According to MACE-MPA-0 (machine-learned potential), LaB2O4Cl (P-1) has a volume of 14.0 Å³ per atom. Experimentally, LaB2O4Cl (P-1) has a volume of 13.53 Å³/atom (diffraction). At the LDA level, HgCdTe2 (P3m1) shows a lowest optical phonon at the zone centre (negative if imaginary) of 21.91 cm⁻¹. At the PBE level, YGaLuN3 (Imm2) (at 3 gigapascals) shows a longest distance from Y to its first shell of neighbours of 2.412 Å and a change in volume of -1.724 %. At the r2SCAN level, W2LiO4 (Fd-3m) shows a density of states within about 0.4 eV of the Fermi level of 0.381 states/eV per atom. According to PBEsol, ZrBaO2Cl2 (P4mm) (at 4 gigapascals) has a mean electron mass of 0.68 electron masses. According to PBEsol, In3Ni2 (P-3m1) (at 9 gigapascals) has a resistivity times mean free path, ρλ (along c) of 17.44 10⁻¹⁶ Ω m². At the MACE-MPA-0 (machine-learned potential) level, CaMgPt6O8 (Pm-3) (+3% biaxial strain in the (110) plane) shows a volume of 12.6 Å³ per atom. According to PBEsol, vanadium(IV) oxide (Pbca) (at the lattice parameters of TiO2) has a net moment of 0.33 μB per atom.